First-principles data

Within GGA-PBEsol, CsCl-type LaMg (-2% uniaxial strain along [001]) is found to have a volume per atom of 29.7 Å³/atom. Experimentally, unstrained LaMg (Pm-3m) has a volume of 31.17 Å³/atom (diffraction).
V2ZrC3 in I4/mmm, #139 was studied in PET-OMat-S (machine-learned potential), where its formation enthalpy equals -0.47 eV/atom.
NbHf2CN2 in P3m1, #156 was studied in PET-OMat-S (machine-learned potential), where its elastic stiffness constant C44 equals 173.6 GPa, its ν_VRH equals 0.259, its longitudinal sound velocity v_l (polycrystalline) equals 6.192 km/s, its transverse sound velocity v_t of the polycrystalline aggregate equals 3.533 km/s and its Θ_D (elastic) equals 514.9 K.
Hg2TeS in P-4m2 was studied in LDA, where its ΔH_mix relative to HgTe (F-43m) and HgS (F-43m) equals 31.90 meV/atom.
zincblende InP in F-43m, #216 (+0.75% uniaxial strain along [001]) was studied in PET-MAD-S 1.6 (machine-learned potential), where its volume per atom equals 25.8 Å³/atom. Experimentally, unstrained InP (F-43m) has a volume of 25.27 Å³/atom (diffraction).
Within GGA-PBEsol, tetragonal perovskite TiPbO3 (-0.8% biaxial strain in the (001) plane) is found to have a volume per atom of 12.9 Å³/atom. In the lab, unstrained TiPbO3 (P4mm) shows a volume of 12.62 Å³/atom (298 K, diffraction).
Within GGA-PBE, CsK3Cl4 in Pm-3m is found to have an effective mass of electrons of 0.46 m_e.
zincblende ZnS in F-43m, #216 was studied in GW (G0W0 from PBE), where its calculated band gap equals 3.36 eV. Experiment gives it a band gap of 3.6 eV (sphalerite, at Γ).
rocksalt SrS (+1% uniaxial strain along [001]) was studied in GGA-PBEsol, where its volume per atom equals 26.8 Å³/atom. When unstrained SrS (Fm-3m) is measured, the volume is 27.26 Å³/atom (diffraction).
Within r²SCAN, LuAsO4 in I4_1/amd, #141 (on the lattice of LuVO4) (remark: doubtful) is found to have a reciprocal of the direction-averaged inverse hole effective mass of 3.338 m_e.
O3-CoLiO2 (-0.75% biaxial strain in the (0001) plane) was studied in RPBE, where its frequency of the lowest Γ-point optical mode (negative values denote imaginary frequencies) equals 246.4 cm⁻¹.
Within LDA, KO3Br in R3m, #160 (+1.2% biaxial strain in the (0001) plane) is found to have a calculated band gap of 2.98 eV.
Within HSE, cubic K2CsSb is found to have a calculated band gap of 1.75 eV. Experiment gives it a band gap of 1.0 eV (cubic, AlCu2Mn type, p-type).
AlRhNi in P3m1, #156 was studied in r²SCAN, where its elastic stiffness constant C13 equals 111.3 GPa, its elastic stiffness constant C33 equals 403.7 GPa, its elastic stiffness constant C44 equals 70.04 GPa, its orientationally averaged unscreened plasma frequency equals 5.507 eV, its in-plane Drude plasma frequency equals 6.231 eV and its intraband plasma frequency ω_p (E ∥ c) equals 3.652 eV.
rocksalt PbSe was studied in GFN1-xTB (tight binding), where its volume per atom equals 26.0 Å³/atom. When PbSe (Fm-3m) is measured, the volume is 28.45 Å³/atom (120 K, diffraction).
Ca2N in R-3m, #166 was studied in revPBE, where its volume per atom equals 24.3 Å³/atom. Experimentally, it has a volume of 24.02 Å³/atom (298 K, diffraction).